Computed values

1. Sc₂Mn₅ in P1: DFT (r2SCAN) volume 16.8 Å³ per atom
2. YPd₃Bi₃ in P4/nmm: r2SCAN+rVV10 volume 23.2 Å³ per atom
3. Co₄AgZn₅ in C222₁: DFT (PBEsol) volume 12.5 Å³ per atom
4. TeI₂ in I4₁/amd: r2SCAN+rVV10 volume 44.2 Å³ per atom
5. ordered Mg₀.₆Cd₀.₄O in R-3m: DFT (r2SCAN) volume 10.8 Å³ per atom
6. K3CuSb2 in C2/c: DFT (r2SCAN) volume 37.1 Å³ per atom
7. MgInSiN3 in P42nm: DFT (r2SCAN) volume 12.6 Å³ per atom
8. Mg₂TiO₃ in P31m, no spin: r2SCAN+U volume 9.5 Å³ per atom
9. Al₄Si₃ in Pmma: DFT (r2SCAN) volume 17.9 Å³ per atom
10. LaTh4N5 in I4/m: DFT (r2SCAN) volume 17.5 Å³ per atom
11. EuTa₂S₆ in P2₁/c: DFT (r2SCAN) volume 22.9 Å³ per atom
12. Sn4As2Se in Cmcm: r2SCAN+rVV10 volume 26.5 Å³ per atom
13. Na₂Ba₅Sr₁₀Si₃₂ in P1: DFT (r2SCAN) volume 26.8 Å³ per atom
14. FeSe in P2/c: r2SCAN+rVV10 volume 21.4 Å³ per atom [experiment: FeSe (P4/nmm): volume = 19.65 Å³/atom (293 K, diffraction)]
15. ZrFe2Cu in R3m: DFT (r2SCAN) volume 14.2 Å³ per atom
16. ThMgFe₈B₂ in P6/mmm: DFT (r2SCAN) volume 13.1 Å³ per atom
17. ThFe₂B₂ in P6₂22: DFT (r2SCAN) volume 12.7 Å³ per atom
18. NiPd₁₁Tl₄H₃ in Pmmm: DFT (r2SCAN) volume 14.1 Å³ per atom
19. Al₂Sb₃F₁₅ in P31m: DFT (r2SCAN) volume 19.4 Å³ per atom
20. MgSb2SiTe6 in R-3: r2SCAN+rVV10 volume 31.2 Å³ per atom
21. Nb₂SiO in P4/mmm: DFT (r2SCAN) volume 14.7 Å³ per atom
22. SnSb₃Te in R-3m: r2SCAN+rVV10 volume 31.6 Å³ per atom
23. VRhGa2 in Fm-3m, no spin: DFT (r2SCAN) volume 13.9 Å³ per atom
24. BeB2C2 in Pmmn: DFT (r2SCAN) volume 7.8 Å³ per atom